Simulation summary

Formula; Symmetry; Method; Remark; Result; measured
MoW2NbSi8; #65; PET-OMat-S (machine-learned potential); -; "GH 150.0 GPa; VRH-averaged elastic modulus E 360.6 GPa; ν_VRH 0.202; speed of sound (longitudinal, polycrystalline) 7.191 km/s; isotropic aggregate VS 4.394 km/s; Debye temperature ΘD from the average sound velocity 600.6 K"; -
ordered NiGe0.5Si0.5; #26; SevenNet-0 (machine-learned potential); -; "GH 35.45 GPa; VRH-averaged elastic modulus E 98.51 GPa"; -
zinc-blende GaAs; F-43m; PET-OMAD-S (machine-learned potential); -; "GH 37.52 GPa; VRH-averaged elastic modulus E 94.09 GPa; single-crystal elastic constant C11 97.14 GPa; single-crystal elastic constant C12 46.93 GPa; single-crystal elastic constant C44 49.13 GPa; ν_VRH 0.254"; shear modulus 46.6 GPa, Young's modulus 118 GPa, C11 120 GPa, C12 54 GPa (zincblende, 298 K), C44 59 GPa (cubic, single crystal, 298 K, adiabatic), Poisson's ratio 0.24
In3Ga3AsSb5; Cm; PET-OMat-S (machine-learned potential); -; "GH 22.55 GPa; VRH-averaged elastic modulus E 57.22 GPa; max. Γ phonon freq. (computed cell) 208.8 cm⁻¹; formation energy referenced to the Cm phases of Ga6AsSb5 and In6AsSb5 9.591 meV/atom; ν_VRH 0.269; HV (empirical estimate) 3.405 GPa"; -
Hf2CN; #123; PET-OMAD-S (machine-learned potential); -; "GH 171.0 GPa; VRH-averaged elastic modulus E 416.6 GPa; formation energy referenced to the Fm-3m phases of HfN and HfC -77.86 meV/atom; ν_VRH 0.218; speed of sound (longitudinal, polycrystalline) 5.931 km/s; isotropic aggregate VS 3.561 km/s"; -
Al3As2Sb; #156; MACE-MPA-0 (machine-learned potential); -; "GH 30.25 GPa; VRH-averaged elastic modulus E 79.18 GPa; single-crystal elastic constant C11 107.5 GPa; single-crystal elastic constant C12 49.43 GPa; single-crystal elastic constant C13 44.00 GPa; single-crystal elastic constant C33 132.6 GPa"; -
Pb2SnSiGe4; #82; PET-OMAD-S (machine-learned potential); -; "GH 20.66 GPa; VRH-averaged elastic modulus E 54.54 GPa; max. Γ phonon freq. (computed cell) 341.2 cm⁻¹; formation energy referenced to the I-42m phases of SnSi3Ge4 and SnPb3Ge4 11.65 meV/atom; ν_VRH 0.320; speed of sound (longitudinal, polycrystalline) 3.507 km/s"; -
Hg4SeTe2S; #6; PBEsol; doubtful; "GH 14.34 GPa; VRH-averaged elastic modulus E 39.06 GPa; ν_VRH 0.362; speed of sound (longitudinal, polycrystalline) 2.893 km/s; isotropic aggregate VS 1.347 km/s; Debye temperature ΘD from the average sound velocity 144.2 K"; -